DFT results

GeSnTe2 in P4/mmm, (100) biaxial strain, ε = +1%; PBEsol (remark: without LO-TO splitting); ω_max(Γ) 99 cm⁻¹
MoTa3 in P4/mmm, (001) biaxial strain, ε = -0.75%; EAM (force field) (remark: without LO-TO splitting); ω_max(Γ) 202 cm⁻¹
InAlAsSb in P3m1; LDA (remark: without LO-TO splitting); ω_max(Γ) 306 cm⁻¹
Cl4PdTl2 in P4/mmm; r2SCAN (remark: without LO-TO splitting); ω_max(Γ) 314 cm⁻¹ [experiment: highest zone-centre phonon 325.5 cm⁻¹ (powder, far-infrared absorption)]
Hf3PtS8 in P2/m; SevenNet-l3i5+D3(BJ) (machine-learned potential) (remark: without LO-TO splitting); ω_max(Γ) 340 cm⁻¹
Al4C4Ta in P-3m1; SevenNet-0 (machine-learned potential) (remark: without LO-TO splitting); ω_max(Γ) 819 cm⁻¹
4H-Ge in P63/mmc, +3% biaxial strain parallel to (10-10), zero out-of-plane strain; PBEsol (remark: doubtful: the k-mesh, or the interpolation on it, may be too coarse; without LO-TO splitting); ω_max(Γ) 272 cm⁻¹ [experiment: unstrained Ge (diamond type, Fd-3m): highest zone-centre phonon 301 cm⁻¹ (Raman scattering)]
Ga3AlP4 in P3m1; MACE-MPA-0 (machine-learned potential) (remark: without LO-TO splitting); ω_max(Γ) 421 cm⁻¹
GeSi5 in P2/m; SevenNet-0 (machine-learned potential) (remark: without LO-TO splitting); ω_max(Γ) 404 cm⁻¹
EuF2S2Zr in P4mm; SevenNet-0 (machine-learned potential) (remark: without LO-TO splitting); ω_max(Γ) 348 cm⁻¹
HgMgSeTe in R3m; PBEsol (remark: without LO-TO splitting); ω_max(Γ) 248 cm⁻¹
CuAu-ordered AlGaN2; SevenNet-l3i5 (machine-learned potential) (remark: without LO-TO splitting); ω_max(Γ) 703 cm⁻¹
Al3CuPt in P3m1, (0001) biaxial strain, ε = +2%; PBE (remark: without LO-TO splitting); ω_max(Γ) 364 cm⁻¹
As2GaIn in P3m1, keeping the InGaSb2 lattice; r2SCAN (remark: without LO-TO splitting); ω_max(Γ) 181 cm⁻¹
LiGa2 in P6/mmm; PET-MAD-S 1.6 (machine-learned potential) (remark: without LO-TO splitting); ω_max(Γ) 269 cm⁻¹
chalcopyrite AgInSe2, +2% biaxial strain parallel to (001), zero out-of-plane strain; PBEsol (remark: without LO-TO splitting); ω_max(Γ) 191 cm⁻¹ [experiment: unstrained AgInSe2 (I-42d): highest zone-centre phonon 219 cm⁻¹ (single crystal, polarised far-infrared reflectivity at room temperature)]
Cd2Cl3Hg2I5 in Pmm2; PET-OMAD-S+D3(BJ) (machine-learned potential) (remark: doubtful: it relaxed to a cell whose proportions differ from the given one's by over 8%; without LO-TO splitting); ω_max(Γ) 271 cm⁻¹
Hf2N5Nb2Zr in I4mm; PET-MAD-S 1.6 (machine-learned potential) (remark: without LO-TO splitting); ω_max(Γ) 569 cm⁻¹
C2NbTa in Imm2; PET-OMAD-S (machine-learned potential) (remark: without LO-TO splitting); ω_max(Γ) 556 cm⁻¹
GaNO2Sr in P4/mmm; PET-OMat-S (machine-learned potential) (remark: without LO-TO splitting); ω_max(Γ) 679 cm⁻¹
InAl3P2Sb2 in R3m; SevenNet-0 (machine-learned potential) (remark: without LO-TO splitting); ω_max(Γ) 424 cm⁻¹
O3PbSi in Pm-3m, (111) biaxial strain, ε = +1.6%; PBE (remark: without LO-TO splitting); ω_max(Γ) 505 cm⁻¹
CrNSb in P4/nmm; MACE-MPA-0 (machine-learned potential) (remark: without LO-TO splitting); ω_max(Γ) 493 cm⁻¹
Sr2HfZrO6 in Pmm2; MACE-MPA-0 (machine-learned potential) (remark: without LO-TO splitting); ω_max(Γ) 780 cm⁻¹